Computed values

sodium orthostannate (Na₄SnO₄) in P-1, no. 2, +2% [001] uniaxial strain; PET-MAD-S 1.6+D3(BJ) (machine-learned potential); volume: 14.6 Å³/atom [lab value: unstrained Na4SnO4 (P-1): volume = 15.05 Å³/atom (293 K, diffraction)]
β′-ZnAg; PET-OMAD-S (machine-learned potential); volume: 15.1 Å³/atom [lab value: volume = 15.72 Å³/atom (diffraction)]
Mo₅W₃N₈ in Pmm2, no. 25, ordering with Pmm2 symmetry, 44% of pairs unlike; LDA; volume: 9.7 Å³/atom
WMo7N8 in P-6m2, +1% uniaxial strain along [0001]; GGA-PBEsol; volume: 9.9 Å³/atom
GaInAg₂Te₄ in Ama2, no. 40; LDA; volume: 30.7 Å³/atom
Zn₅CoO₆ in P3m1, no. 156, ε_biax = +2% in the (0001) plane; SevenNet-l3i5 (machine-learned potential); volume: 12.6 Å³/atom
InRbCs₂F₆ in Fm-3m, no. 225, -4.5% [111] uniaxial strain; GGA-PBEsol; volume: 20.8 Å³/atom
AlIn₂Sb₃ in I-4m2, no. 119; PBE+D3; volume: 33.8 Å³/atom